We ran GGA-PBE on GeSi7 (Pm) and found that its unit-cell parameter a is 6.400 Å, its unit cell dimension b is 3.874 Å, its cell parameter along the c axis is 6.708 Å, its crystallographic density D<sub>x</sub> is 2.688 g/cm3, its ⟨d<sub>NN</sub>⟩ is 2.369 Å and its interaxial angle β in the conventional cell is 90.00 °.
When GaTlAs<sub>2</sub> (P4/mmm, #123) is calculated with GGA-PBE (remark: doubtful), the mean Fermi speed is 9.039 10⁵ m/s.
We ran PET-OMat-S (machine-learned potential) on MoWN<sub>2</sub> (P-3m1, #164) (+2% biaxial strain in the (0001) plane) and found that its strain energy is 15.94 meV per atom and its ⟨σ<sub>∥</sub>⟩ (tension positive) is 12.00 GPa.
When a freestanding sheet of germanium monoselenide is calculated with GGA-PBEsol, the unit-cell parameter a is 3.940 Å, the unit cell dimension b is 4.062 Å, the ⟨d<sub>NN</sub>⟩ is 2.508 Å and the height difference Δz between the highest and lowest atoms is 2.649 Å.
We ran optB88-vdW on TiZrS<sub>4</sub> (P-3m1, #164) (+1.8% shear strain between [0001] and [1-100]) and found that its calculated energy gap is 0.20 eV.
When Eu<sub>2</sub>GeSe<sub>4</sub> (P2<sub>1</sub>, #4) is calculated with PBE+U, the unit-cell parameter a is 7.040 Å, the unit cell dimension b is 7.259 Å, the cell parameter along the c axis is 8.456 Å and the interaxial angle β in the conventional cell is 107.9 °. In the lab, it shows a = 6.964, b = 7.055, c = 8.4 Å (single crystal, 295 K, single-crystal X-ray diffraction, on the paper's own axes).
When Ga<sub>2</sub>TeSe (P3m1, #156) is calculated with DFT-LDA (remark: doubtful: the gap is so narrow that the bands may be inverted), the m<sub>e</sub>* is 0.07 m_0.
We ran GGA-PBEsol on HfZrTi2S8 (P422) and found that its lowest optical phonon frequency at Γ (imaginary shown as negative) is -79.10 cm-1.
We ran GGA-PBEsol on Sr2TiSnO6 (P4/mmm) and found that its formation energy from the elements is -2.75 eV atom⁻¹.
When MoZrN<sub>2</sub> (P-3m1, #164) (+1% biaxial strain in the (11-20) plane) is calculated with r2SCAN+rVV10, the D(E) averaged from about 0.2 eV below to about 0.2 eV above E<sub>F</sub> is 0.301 states/eV per atom.
When TiHfN<sub>2</sub> (P4/mmm, #123) is calculated with GGA-PBEsol, the total DOS at the Fermi energy is 0.394 states/eV per atom, the mean Fermi speed is 7.684 10⁵ m/s, the G<sub>Hill</sub> is 180.2 GPa, the E<sub>VRH</sub> is 446.5 GPa, the C<sub>11</sub> is 517.0 GPa and the C<sub>12</sub> is 211.5 GPa.
We ran AM05 on zinc-blende cadmium telluride (remark: without LO-TO splitting) and found that its maximum zone-center phonon frequency (no LO-TO splitting) is 137 cm-1. Measurements on it find a highest zone-centre phonon of 141 cm⁻¹ (Raman scattering).
We ran GGA-PBEsol on InB<sub>3</sub>N<sub>2</sub>As<sub>2</sub> (R3m, #160) and found that its unit-cell parameter a is 3.263 Å, its cell parameter along the c axis is 31.97 Å, its crystallographic density D<sub>x</sub> is 5.494 g/cm3, its ⟨d<sub>NN</sub>⟩ is 1.768 Å, its d<sub>min</sub>(As–first shell) is 2.014 Å and its largest As–ligand distance in the first coordination shell is 2.057 Å.
We ran DFT-LDA on hcp copper (P6<sub>3</sub>/mmc, #194) (started as hcp) and found that its D(E) averaged from about 0.2 eV below to about 0.2 eV above E<sub>F</sub> is 0.332 states/eV per atom and its mean Fermi speed is 9.646 10⁵ m/s.
When NaF (Fm-3m) (on the lattice of AgF) is calculated with PET-OMAD-S (machine-learned potential), the polycrystalline longitudinal sound velocity is 4.641 km/s, the polycrystalline transverse sound velocity is 2.929 km/s and the Debye temperature Θ<sub>D</sub> from the average sound velocity is 393.1 K. Experimentally, unstrained NaF (Fm-3m) has a transverse speed of sound of 3.33 km/s (isotropic speed). Experimentally, unstrained NaF (cubic, Fm-3m) has a longitudinal speed of sound of 5.66 km/s (single crystal, 298 K). Experimentally, unstrained NaF (rocksalt, Fm-3m) has a Debye temperature of 488 K (calorimetric, low-temperature limit).
We ran AM05 on ZnSiN2 (P3m1) and found that its hole effective mass (harmonic mean over directions) is 0.678 m_0, its G<sub>Hill</sub> is 94.78 GPa, its E<sub>VRH</sub> is 241.4 GPa, its C<sub>11</sub> is 321.0 GPa and its C<sub>12</sub> is 126.1 GPa.